{"formula": "fcc Ar", "sg": "Fm-3m", "case": "at 8 GPa", "xc": "r2SCAN+D3(BJ)", "volume per atom [Å³ per atom]": 23.0}
{"formula": "chalcopyrite CuBSe2", "sg": "I-42d", "case": "at 6 GPa", "xc": "PET-OMAD-S (machine-learned potential)", "volume per atom [Å³ per atom]": 15.7}
{"formula": "O8 Ti3 V1", "sg": "C222", "xc": "DFT-r2SCAN", "volume per atom [Å³ per atom]": 11.3}
{"formula": "tetragonal Ruddlesden–Popper Ca₃Mn₂O₇", "xc": "DFT-PBEsol", "remark": "not the ground state", "volume per atom [Å³ per atom]": 10.9, "measured": "Ca3Mn2O7 (Cmcm): volume 11.21 Å³/atom (diffraction)"}
{"formula": "C₂H₅NO₂", "sg": "P1", "case": "at 4 GPa", "xc": "r2SCAN+rVV10", "volume per atom [Å³ per atom]": 6.6, "measured": "C2H5NO2 (P1) at ambient pressure: volume 7.79 Å³/atom (290 K, diffraction)"}
{"formula": "Au1 Ta2", "sg": "I4/mmm", "xc": "DFT-r2SCAN", "volume per atom [Å³ per atom]": 17.6}
{"formula": "Cl2 Li5 P1 S4", "sg": "Amm2", "case": "-3% uniaxial strain along [010]", "xc": "PET-OMAD-S (machine-learned potential)", "volume per atom [Å³ per atom]": 17.8}
{"formula": "Au1 Ca2 Cl1 O2", "sg": "R-3m", "case": "+2% biaxial strain in the (0001) plane", "xc": "MS0", "volume per atom [Å³ per atom]": 19.8}
{"formula": "Ba1 Mg1 Zn2", "sg": "R3m", "case": "+2% uniaxial strain along [0001]", "xc": "r2SCAN+SOC", "volume per atom [Å³ per atom]": 27.9}
{"formula": "Al2 In4 Y3", "sg": "C2/m", "xc": "r2SCAN+SOC", "volume per atom [Å³ per atom]": 23.7}
{"formula": "ThCr2Si2-type NpCo₂Si₂", "xc": "DFT-r2SCAN", "remark": "not the ground state", "volume per atom [Å³ per atom]": 14.6}
{"formula": "Hg3 S2 Se1", "sg": "R3m", "xc": "PET-OMat-S (machine-learned potential)", "volume per atom [Å³ per atom]": 28.2}
{"formula": "Cl3 Ga1", "sg": "P-1", "case": "at 8 GPa", "xc": "DFT (LDA)", "volume per atom [Å³ per atom]": 18.7, "measured": "Cl3 Ga1 (C2/m) at ambient pressure: volume 29.31 Å³/atom (diffraction)"}
{"formula": "C1 Ge2 Si7", "sg": "Imm2", "xc": "vdW-DF2", "volume per atom [Å³ per atom]": 19.9}
{"formula": "Al1 In1 S2 Te2 Zn1", "sg": "C2", "xc": "DFT-PBEsol", "volume per atom [Å³ per atom]": 26.8}
{"formula": "F1 Mg6 N1 Si2", "sg": "Fm-3m", "case": "+1.6% biaxial strain in the (111) plane", "xc": "DFT-HSE06", "volume per atom [Å³ per atom]": 15.8}